HSE06+D3 predicts that Ag2Ga2Te3S (C2) has a formation energy of -0.37 eV/atom.
DFT (r2SCAN) gives Hf3VMn8 (P3m1) a formation energy of -0.14 eV/atom.
r2SCAN+rVV10 gives Bi2S6O21 (P-1) a formation energy of -1.41 eV/atom.
DFT (r2SCAN) predicts that Sn2ZnY (P4/nmm) has a formation energy of -0.48 eV/atom.
DFT (r2SCAN) predicts that HfMn (Pm-3m) has a formation energy of -0.01 eV/atom.
DFT (r2SCAN) predicts that Ni13Fe3 (P4/mmm) has a formation energy of -0.09 eV/atom.
DFT (r2SCAN) gives CaPd3Si2 (C2/m) a formation energy of -0.79 eV/atom.
DFT (r2SCAN) gives GaLiH4 (Cmcm) a formation energy of -0.15 eV/atom.
DFT (r2SCAN) predicts that Nb2S (C2/m) has a formation energy of -0.78 eV/atom.
DFT (r2SCAN) predicts that Y5Ni2Bi (I4/mcm) has a formation energy of -0.48 eV/atom.
r2SCAN+rVV10 gives BiPd2Li (Fm-3m) a formation energy of -0.42 eV/atom.
DFT (r2SCAN) predicts that Fe7Ca2O11 (C2/m) has a formation energy of -1.92 eV/atom.
r2SCAN+rVV10 predicts that Pb3V2O8 (R-3m) has a formation energy of -2.09 eV/atom. Experiment gives Pb3V2O8 (P21/c) a formation enthalpy of -567.7 kcal/mol (powder, 298.15 K, from the elements, solution calorimetry).
DFT (r2SCAN) predicts that Ti8Nb2Os (C2/m) has a formation energy of -0.13 eV/atom.
r2SCAN+rVV10 predicts that ZnCd2Hg2Se5 (I-4m2) has a formation energy of -0.54 eV/atom.
DFT (r2SCAN) gives Ba(SCN)2 (C2/c) a formation energy of -0.59 eV/atom.
rev-vdW-DF2 predicts that Bi3Se4 (R-3m) has a formation energy of -0.31 eV/atom. In the lab, Bi3Se4 (R-3m) shows a formation enthalpy of -204.5 kJ/mol (powder, 298 K, EMF of concentration cells).
DFT (r2SCAN) gives SnCo8Sc3 (R3m) a formation energy of -0.23 eV/atom.
DFT (r2SCAN) gives Ga2Co3V3 (R3m) a formation energy of -0.24 eV/atom.
DFT (r2SCAN) predicts that Ta2ZrC2 (C2/c) has a formation energy of -0.71 eV/atom.
DFT (r2SCAN) predicts that SnCuSc (P6_3mc) has a formation energy of -0.59 eV/atom.
DFT (r2SCAN) gives Mg2SrH6 (P4/mmm) a formation energy of -0.41 eV/atom.
r2SCAN+rVV10 predicts that ScCoCl (P-3m1) has a formation energy of -1.21 eV/atom.
DFT (r2SCAN) predicts that Rb3CO3F (R-3c) has a formation energy of -2.12 eV/atom.